rev-vdW-DF2 run on triclinic Cd7HgS4Se4 (space group P1, #1), V_Se^× (site 2 of 4), 32-atom host supercell finished: theoretical largest spacing between adjacent energy levels near the Fermi level = 0.991 eV, theoretical HOMO-LUMO gap = 0.991 eV
HSEsol run on tetragonal intermetallic ScPtCu (100) surface (space group I4mm, #107), 8.4 Å thin film finished: N(E) within ~0.2 eV of E_F = 0.292 states/eV per atom
PBEsol run on tetragonal intermetallic Sc12TiAl3 (space group P4/mmm, #123), V_Al^× (site 1 of 2), 32-atom host supercell finished: N(E) within ~0.4 eV of E_F = 1.480 states/eV per atom
LDA run on tetragonal intermetallic Rh8Sn (space group I4/mmm, #139) finished: N(E) within ~0.2 eV of E_F = 1.586 states/eV per atom
PBEsol run on tetragonal intermetallic Y3Pd12Ag (space group P4/mmm, #123), V_Pd^× (site 1 of 5), 32-atom supercell, referenced to the pure elements finished: formation enthalpy = 1.76 eV
r2SCAN run on BaCaZn (space group P4/nmm), (110) surface, 5.4 Å film finished: workfunction = 2.56 eV
r2SCAN+rVV10 run on monoclinic Sc3AsSe (space group P21/m, #11) finished: N(E) within ~0.4 eV of E_F = 0.653 states/eV per atom
PBEsol run on monoclinic hafnium selenide Hf2Se3 (010) surface (space group P21/m, #11), 7.3 Å thin film finished: γ_surf = 0.82 J m⁻²
HSE06 run on tetragonal intermetallic PdAuIn4 (101) surface (space group P4/mmm, #123), 14.9 Å thin film finished: theoretical band gap = 0.00 eV
PBEsol+DMFT run on cubic intermetallic ZrCrNi4 (space group F-43m, #216), Ni_Zr^×, 24-atom host supercell (remark: not the ground state) finished: largest paramagnetic-state d-shell local moment at long times = 4.093 μB, highest instantaneous on-site magnetic moment of the d electrons = 4.219 μB
mTASK run on trigonal Al2Si2P3Br3 (space group P31m, #157) finished: theoretical band gap = 3.58 eV
r2SCAN run on tetragonal intermetallic CrIr2Rh (100) surface (space group I4/mmm, #139), 5.7 Å thin film (remark: doubtful) finished: workfunction = 5.00 eV
HSE06 run on CaYPd4Ga2 (space group P-6m2), neutral Ga vacancy, 32-atom cell, from the pure elements (remark: doubtful: it includes the strain energy of another functional's geometry) finished: formation enthalpy = 2.26 eV
PBEsol run on orthorhombic intermetallic V3WRu2 (space group Cmmm, #65) finished: N(E) within ~0.4 eV of E_F = 0.943 states/eV per atom, polycrystalline shear modulus in the Voigt-Reuss-Hill approximation = 121.6 GPa, VRH-averaged elastic modulus E = 317.7 GPa, Poisson's ratio from the Hill-averaged bulk and shear moduli = 0.306, longitudinal sound speed in the polycrystalline material = 6.270 km/s, transverse acoustic velocity v_T in polycrystalline form = 3.313 km/s
PBEsol run on orthorhombic Al5NP3As (010) surface (space group Imm2, #44), 5.7 Å thin film finished: theoretical band gap = 0.00 eV
PBEsol run on chalcopyrite ZnSiAs2 finished: optical absorption threshold at 10 per micron = 1.952 eV, spectral reflectance at 589 nm = 45.06 %, n(589 nm) = 4.899, imaginary part of the refractive index at 589 nm = 0.932, n(193 nm) = 1.227, imaginary part of the refractive index at 193 nm = 2.590 [observed: refractive index = 3.19 (chalcopyrite, at 10600 nm)]
PBEsol run on rhombohedral hafnium niobium tungsten carbide HfNb3WC5 (space group R3m, #160), Zr_Hf, 1 out of 4 (remark: doubtful: the cells may differ in a second way, such as a distortion that only some of them made, so their differences needn't come from the stated change) finished: N(E) within ~0.4 eV of E_F = 0.332 states/eV per atom
r2SCAN run on orthorhombic titanium telluride TiTe (110) surface (space group Pnma, #62), 9.7 Å thin film finished: ⟨d_NN⟩ = 2.692 angstrom, vertical distance between the film's topmost and bottommost nuclei = 9.894 angstrom, minimum atomic pair distance r_min = 2.617 angstrom
r2SCAN+SOC run on monoclinic intermetallic Pd5Sn2 (space group C2/c, #15), Bi_Sn, 1 out of 8 finished: N(E) within ~0.4 eV of E_F = 0.385 states/eV per atom
PBEsol run on tetragonal intermetallic SrPtCuGa2 (space group P4/nmm, #129), Zn_Ga (5-fold site), 6.25% Zn-doped finished: N(E) within ~0.4 eV of E_F = 0.467 states/eV per atom
HSE06 run on IrCuZnGa, (100) film, about 10 Å thick, with Ag for the outermost Cu (remark: doubtful) finished: N(E) within ~0.2 eV of E_F = 0.257 states/eV per atom
HSE03 run on rock-salt CeO (001) surface, 12.3 Å thin film finished: workfunction = 2.13 eV
HSE06 run on monoclinic thallium mercury selenide Tl2Hg3Se4 (space group C2/c, #15) finished: theoretical largest spacing between adjacent energy levels near the Fermi level = 2.032 eV, theoretical HOMO-LUMO gap = 2.032 eV [observed: optical gap = 1.57 eV (at an unstated temperature)]
r2SCAN run on orthorhombic intermetallic LaZn4 (110) surface (space group Cmcm, #63), 21.3 Å thin film finished: workfunction = 3.55 eV